HfFe2Si2 [Pbcm, #57] was studied in r2SCAN, where its maximum spin moment within an atomic sphere equals 2.11 Bohr magnetons and its energy by which the best altermagnetic configuration is favored over the best non-altermagnetic one equals -18 meV per magnetic atom.
CeNiGa [Pnma] was studied in r2SCAN, where its maximum spin moment within an atomic sphere equals 0.74 Bohr magnetons and its energy by which the best altermagnetic configuration is favored over the best non-altermagnetic one equals -3.2 meV per magnetic atom.
Within r2SCAN, MnNi4Ga [C2/m, #12] is found to have a maximum spin moment within an atomic sphere of 3.46 Bohr magnetons.
Ce6RuBr10 [P-1, #2] was studied in r²SCAN+U, where its maximum spin moment within an atomic sphere equals 1.12 Bohr magnetons.
Within r²SCAN+U, Cs3Cd2PuCl9 [P-3m1, #164] is found to have a maximum spin moment within an atomic sphere of 5.18 Bohr magnetons.
La3Co4 [Immm, #71] was studied in r2SCAN, where its maximum spin moment within an atomic sphere equals 1.65 Bohr magnetons.
BaMn2Ge2 [I4/mmm] was studied in r2SCAN, where its maximum spin moment within an atomic sphere equals 3.92 Bohr magnetons. As measured, BaMn2Ge2 (I4/mmm) has an ordered moment of 3.6 μB (for Mn, 2 K, neutron diffraction).
Within r2SCAN, MgCrB14 [Imma, #74] is found to have a maximum spin moment within an atomic sphere of 2.47 Bohr magnetons, a mean spin-splitting energy over the uppermost 1 eV of the occupied bands of 0.228 eV, an average spin splitting in the lowest 1 eV of unoccupied states of 0.20 eV and an energy by which the best altermagnetic configuration is favored over the best non-altermagnetic one of 28 meV per magnetic atom.
Co2PaReO8 [Cmmm, #65] was studied in r²SCAN+U, where its maximum spin moment within an atomic sphere equals 2.59 Bohr magnetons.
Within r²SCAN+rVV10, Y3RuSe [P21/m, #11] is found to have a maximum spin moment within an atomic sphere of 0.13 Bohr magnetons.
Within r2SCAN, V6AuSb [Pm-3, #200] is found to have a maximum spin moment within an atomic sphere of 1.34 Bohr magnetons.
Within r²SCAN+U, beta-FeSO4 is found to have a maximum spin moment within an atomic sphere of 3.44 Bohr magnetons, a mean spin-splitting energy over the uppermost 1 eV of the occupied bands of 0.002 eV and an average spin splitting in the lowest 1 eV of unoccupied states of 0.003 eV. Experiment gives FeSO4 (CrVO4 type, Cmcm) an ordered moment of 4.1 μB (for Fe).
Within r2SCAN, MoCrNiRu [Pmmm, #47] is found to have a maximum spin moment within an atomic sphere of 1.84 Bohr magnetons.
Within r2SCAN, LaFeN3 [C2/m, #12] is found to have a maximum spin moment within an atomic sphere of 1.79 Bohr magnetons.
Ti2Mn3Al [P4/mmm, #123] was studied in r2SCAN, where its maximum spin moment within an atomic sphere equals 3.11 Bohr magnetons.
Within r2SCAN, LaFeRu [Imma, #74] is found to have a maximum spin moment within an atomic sphere of 2.94 Bohr magnetons and an energy by which the best altermagnetic configuration is favored over the best non-altermagnetic one of -159 meV per magnetic atom.
Ag2GeF7 [C2/c, #15] was studied in r2SCAN, where its maximum spin moment within an atomic sphere equals 0.29 Bohr magnetons and its energy by which the best altermagnetic configuration is favored over the best non-altermagnetic one equals -91 meV per magnetic atom.
Within r²SCAN+U, NiV(BO3)2 [P-1, #2] is found to have a maximum spin moment within an atomic sphere of 1.72 Bohr magnetons.
Within r²SCAN+U, Na2Ni2B12O21 [C2/c, #15] is found to have a maximum spin moment within an atomic sphere of 1.71 Bohr magnetons and an energy by which the best altermagnetic configuration is favored over the best non-altermagnetic one of -1.7 meV per magnetic atom.
La3Co2Ga2 [Immm, #71] was studied in r2SCAN, where its maximum spin moment within an atomic sphere equals 1.37 Bohr magnetons.
Ca3Ni3PdO8 [R-3m] was studied in r²SCAN+U, where its maximum spin moment within an atomic sphere equals 1.71 Bohr magnetons.
Within r2SCAN, YFeGa5 [P4/mmm, #123] is found to have a maximum spin moment within an atomic sphere of 2.08 Bohr magnetons.
CoS6F2 [P-1, #2] was studied in r²SCAN+rVV10, where its maximum spin moment within an atomic sphere equals 2.45 Bohr magnetons.
FePt12Zn3 [P4/mmm, #123] was studied in r2SCAN, where its maximum spin moment within an atomic sphere equals 3.54 Bohr magnetons.
Within r²SCAN+U, EuWF6 [C2/m, #12] is found to have a maximum spin moment within an atomic sphere of 6.42 Bohr magnetons.
Within r²SCAN+U+rVV10, CsK2MnCl5 [I4/mcm, #140] is found to have a maximum spin moment within an atomic sphere of 4.30 Bohr magnetons.
Sr4Fe3MoO12 [Im-3m, #229] was studied in r²SCAN+U, where its maximum spin moment within an atomic sphere equals 3.89 Bohr magnetons.
Within r2SCAN, CoRu3Ga4 [P4/mmm, #123] is found to have a maximum spin moment within an atomic sphere of 0.89 Bohr magnetons.
Within r²SCAN+U, CsTlPu2Cl8 [P2/m, #10] is found to have a maximum spin moment within an atomic sphere of 4.69 Bohr magnetons.
Ba2Ru3O8 [C2/m] was studied in r2SCAN, where its maximum spin moment within an atomic sphere equals 1.01 Bohr magnetons.
Within r2SCAN, Bi2PdIrO8 [P2/m] is found to have a maximum spin moment within an atomic sphere of 0.60 Bohr magnetons.
Within r²SCAN+rVV10, RbAgPuTe3 [Cmcm, #63] is found to have a maximum spin moment within an atomic sphere of 4.58 Bohr magnetons and an energy by which the best altermagnetic configuration is favored over the best non-altermagnetic one of -12 meV per magnetic atom.